r2SCAN gives InCd2CuSe4 (space group #8) a V/N of 26.7 Å³ per atom.

MN15 predicts that CrGaF6 (space group R-3) has a theoretical E_gap of 6.98 eV.

AM05 predicts that PbCa2Ba (space group #63) has a V/N of 39.3 Å³ per atom.

AM05 predicts that Pt3ZrGe2Si2 (space group #6) has an average DOS within approximately ±0.2 eV of the Fermi level of 0.404 states/eV per atom.

PBEsol predicts that CuRuTaMg (space group #129) has an average DOS within approximately ±0.4 eV of the Fermi level of 0.577 states/eV per atom and a relative energy E_rel (reference: F-43m ordering) of -104.3 meV per atom.

r2SCAN predicts that LaPd2GeSb (space group P4/nmm) has an a-axis lattice constant of 4.501 Å, a c-axis length of 10.41 Å, a ρ of 8.600 g cm⁻³ and an average nearest-neighbor distance of 2.738 Å.

BLYP predicts that SrMg (space group #221) has a V/N of 37.9 Å³ per atom.

PBEsol gives LiNbO3-type MnTiO3 (remark: not the ground state) a V/N of 10.5 Å³ per atom. Experiment gives MnTiO3 (R-3) a volume of 10.89 Å³/atom (diffraction).

LAK predicts that SnPtS3Te (space group P3m1) has an average DOS within approximately ±0.2 eV of the Fermi level of 0.231 states/eV per atom.

r2SCAN gives TaTi3C2V2 (space group #25) a ρ of 6.605 g cm⁻³, an average nearest-neighbor distance of 2.267 Å, an a-axis lattice constant of 2.878 Å, a b lattice parameter of 5.525 Å, a c-axis length of 7.121 Å and an average nearest-neighbor distance at the 10-coordinate V site of 2.852 Å.

r2SCAN+rVV10 gives PbGeBr4 (space group #10) a conduction-band effective mass of 0.39 mₑ.

HSE12s predicts that BeNaAs (space group #194) ((10-10) biaxial strain, ε = -1%) has a theoretical E_gap of 1.90 eV.

SevenNet-l3i5 (machine-learned potential) gives Zn3Fe2Ge (space group #194) a lowest optical-branch frequency at the BZ center (negative for an imaginary mode) of -45.06 cm-1.

PBEsol predicts that Al2PtTa4Nb (space group #6) has a ΔEf of -0.32 eV atom⁻¹.

r2SCAN predicts that Ga6K (space group #221) has a ΔEf of 0.01 eV atom⁻¹.

PBEsol predicts that calcium orthotellurate (space group #148) (remark: without LO-TO splitting) has a highest-frequency Γ mode without LO–TO splitting of 717 cm-1.